crystal, space group, theory, volume [Å³ per atom], lab value
C12H12Dy2N2O16, P-1, r2SCAN+rVV10, 9.7, "volume 10.18 Å³/atom (298 K, diffraction)"
Cu4InAl, F-43m, r2SCAN, 13.7, -
ScFe6Sn6, P6/mmm, r2SCAN, 17.1, -
Na2Cu(OH)4, Pna2_1, r2SCAN, 9.0, volume 9.28 Å³/atom (diffraction)
C6H15NO4, P-3, r2SCAN+rVV10, 7.2, "volume 7.64 Å³/atom (300 K, diffraction)"
Y2MgSnO6, R3, r2SCAN, 12.5, -
A15 V3Ga, -, r2SCAN, 14.0, -
Cs2RbPaS4, P2/m, r2SCAN+rVV10, 33.2, -
La2Rh4AgSn3, P-4m2, r2SCAN, 21.4, -
Y2InCl7, Pnma, r2SCAN+rVV10, 26.9, volume 27.73 Å³/atom (diffraction)
Li3PtRh3O8, R-3m, r2SCAN, 10.2, -
Cr3FeB2, Fmm2, r2SCAN, 9.2, -
Cu3Ga2Cr12Se24, I-4m2, r2SCAN, 20.8, -
Sc8GeAs5, I-4, r2SCAN, 19.6, -
Cs3Sb2Br9, P-3m1, r2SCAN+rVV10, 36.6, volume 37.80 Å³/atom (diffraction)
HfNbSi, Pnma, r2SCAN, 17.6, -